orpiment (As$_2$S$_3$) [No. 14] by HSE06+D3 → computed E$_{gap}$ 2.51 eV [experimental value: band gap = 2.7 eV (monoclinic alpha (orpiment), optical absorption)]
BaIn2O4 [P21/c] by RPBE → computed E$_{gap}$ 1.24 eV [experimental value: band gap = 2.8 eV (monoclinic, powder, diffuse reflectance)]
ZrSiO$_4$ [No. 141], on the r2SCAN structure by HSE06 → computed E$_{gap}$ 6.45 eV [experimental value: band gap = 7.1 eV (estimate from synchrotron-excited luminescence spectra)]
CdSiO$_3$ [No. 14] by B3LYP → computed E$_{gap}$ 4.59 eV [experimental value: band gap = 5.1 eV (powder, 10 K, synchrotron UV-VUV luminescence excitation edge)]
orthorhombic SrPbO$_3$ [No. 62], on the r2SCAN structure by QSGW with the vertex → computed E$_{gap}$ 2.01 eV [experimental value: band gap = 1.76 eV (optical)]
rhombohedral Sb2Te3 [R-3m], on the r2SCAN+rVV10 structure by QSGW with the vertex → computed E$_{gap}$ 0.48 eV [experimental value: band gap = 0.3 eV (rhombohedral)]
CdGeP$_2$ chalcopyrite by B3LYP → computed E$_{gap}$ 1.51 eV [experimental value: band gap = 1.72 eV (chalcopyrite, 298 K, direct)]
chalcopyrite LiGaTe$_2$, on the r2SCAN+rVV10 structure by DD-r2SCANH with spin-orbit coupling → computed E$_{gap}$ 2.57 eV [experimental value: band gap = 2.31 eV (chalcopyrite)]
CsInTe$_2$ [No. 15] by r2SCAN+rVV10, corrected for spin-orbit coupling → computed E$_{gap}$ 1.70 eV [experimental value: CsInTe2 (I4/mcm): band gap = 2.16 eV]
Cs2Cd3Te4 [Ibam], on the r2SCAN+rVV10 structure by B3LYP → computed E$_{gap}$ 2.81 eV [experimental value: band gap = 2.45 eV (direct)]
AgBiP$_2$Se$_6$ [No. 148], on the r2SCAN+rVV10 structure by r2SCAN0 → computed E$_{gap}$ 2.88 eV [experimental value: band gap = 1.4 eV (powder, 295 K, diffuse reflectance)]
RbCuZrSe$_3$ [No. 63] by HSE06+D3 → computed E$_{gap}$ 0.94 eV [experimental value: band gap = 0.95 eV (diffuse reflectance)]